Simulation summary

ZrAl4MgN6 (space group No. 8); GGA-PBEsol; volume: 11.5 Å³/atom
ordered SnSe1.25S0.75 (space group No. 8), biaxially strained by +2% in the (010) plane; r²SCAN; volume: 26.7 Å³/atom
WMoO6 (space group P21/m), -1.5% biaxial strain in the (001) plane; SevenNet-0 (machine-learned potential); volume: 14.3 Å³/atom
ordered In0.5Ga0.5P0.5Sb0.5 (space group No. 160); GGA-PBEsol; volume: 27.0 Å³/atom
ordered CaTi0.5Zr0.5O3 (space group No. 123), at 8 GPa; PET-OMAD-S+D3(BJ) (machine-learned potential); volume: 11.8 Å³/atom
spinel magnesium indium oxide, at 15 GPa; MACE-MPA-0 (machine-learned potential); volume: 12.0 Å³/atom
beta-tin nitride; PBEsol+D3; volume: 16.9 Å³/atom
Cs2ThF6 (space group P-62m); r²SCAN; volume: 19.4 Å³/atom
CuNiCo (space group No. 44); GGA-PBEsol; volume: 10.7 Å³/atom
wurtzite CuI (space group P63mc); DFT-LDA; volume: 25.6 Å³/atom [measured: volume 28.51 Å³/atom (diffraction)]
CoTiAl2 (space group R3m); GGA-PBEsol; volume: 14.5 Å³/atom
L12 Ru3Nb; GGA-PBE; volume: 14.8 Å³/atom
In3ScO6 (space group No. 146), biaxially strained by +1.6% in the (0001) plane; GGA-PBE; volume: 13.1 Å³/atom
layered hexagonal aluminum nitride, biaxially strained by +1.5% in the (10-10) plane; rev-vdW-DF2; volume: 10.1 Å³/atom [measured: unstrained AlN (P63mc): volume 10.43 Å³/atom (diffraction)]
actinium chloride (AcCl3) (space group No. 176); r²SCAN; volume: 29.4 Å³/atom [measured: volume 28.74 Å³/atom (diffraction)]
AlCo8Ta3 (space group No. 160); GGA-PBE; volume: 12.5 Å³/atom
anti-CdCl2-type cesium oxide; DFT-LDA; volume: 30.6 Å³/atom [measured: volume 33.10 Å³/atom (diffraction)]
ordered Hf0.25Ti0.75Si0.75Ge0.25 (space group No. 6); GGA-PBEsol; volume: 15.4 Å³/atom
A15 V3Ge (space group No. 223), biaxially strained by -4.5% in the (001) plane; GGA-PBEsol; volume: 12.4 Å³/atom [measured: unstrained V3Ge (Pm-3n): volume 13.61 Å³/atom (diffraction)]
RuO2 (space group Fm-3m); GFN1-xTB (tight binding); volume: 10.0 Å³/atom [measured: RuO2 (P42/mnm): volume 10.45 Å³/atom (diffraction)]
YSc2AlN4 (space group I4/mmm), -3.6% uniaxial strain along [001]; PET-MAD-S 1.6 (machine-learned potential); volume: 11.4 Å³/atom
Nb2Ta2HfC5 (space group No. 44), biaxially strained by +3% in the (001) plane; GGA-PBE; volume: 12.0 Å³/atom
Ge2Al2O5 (space group P-3m1); rVV10; volume: 11.5 Å³/atom
ordered Mg0.75Zn0.25O (space group No. 12), biaxially strained by -3.6% in the (001) plane; GGA-PBEsol; volume: 9.0 Å³/atom
ordered Zr0.25Ti0.75Si (space group No. 6); PET-MAD-S 1.6 (machine-learned potential); volume: 15.6 Å³/atom
ordered Sc0.5In0.5N (space group No. 12), biaxially strained by +1.5% in the (001) plane; GGA-PBEsol; volume: 12.1 Å³/atom
YBaO3 (space group No. 74); SevenNet-l3i5 (machine-learned potential); volume: 17.4 Å³/atom
Cr4SrO8 (space group No. 166); PBE+U; volume: 13.9 Å³/atom
ordered Cd0.75Zn0.25S (space group No. 215), at 4.5 GPa; PET-MAD-S 1.6 (machine-learned potential); volume: 22.3 Å³/atom
VInRbO4 (space group No. 44); PBE+U; volume: 21.0 Å³/atom
spinel nickel germanate, biaxially strained by +0.75% in the (001) plane; GGA-PBEsol; volume: 9.9 Å³/atom
HfSiO4 (space group P2); GGA-PBEsol; volume: 16.5 Å³/atom [measured: HfSiO4 (I41/amd): volume 10.73 Å³/atom (diffraction)]